Calculations on Pr2CuO4 (I4/mmm) (-2% uniaxial strain along [100]) with DFT (PBEsol) (remark: doubtful: the cells may be in different spin or electronic states, so their differences needn't come from the stated change) yield a D(E) averaged from about 0.2 eV below to about 0.2 eV above EF of 1.756 states/eV per atom. With PET-OMat-S (machine-learned potential), we obtain for CaMnN2 (P63/mmc) (+1.5% biaxial strain in the (11-20) plane) a total energy per atom referenced to zero strain of 6.333 meV atom⁻¹ and a mean biaxial stress (tension positive) of 5.908 GPa. Calculations on LaRhAs (I41md) (+1.5% uniaxial strain along [110]) with r2SCAN meta-GGA yield a lattice constant a of 4.225 Å, a length of lattice vector c of 14.88 Å, a density ρ of 7.920 g/cm3, an average nearest-neighbor distance ⟨dNN⟩ of 2.701 Å, a shortest center-to-vertex distance in the La coordination polyhedron of 3.189 Å and a longest La–neighbour distance in the first coordination sphere of 3.299 Å. Experimentally, unstrained LaRhAs (I41md) has a = 4.187, c = 14.95 Å (diffraction). Calculations on ordered CdGe0.5Si0.5O3 (R3) with DFT-LDA (remark: doubtful) yield a mh* (harmonic average over directions) of 2.163 m_e.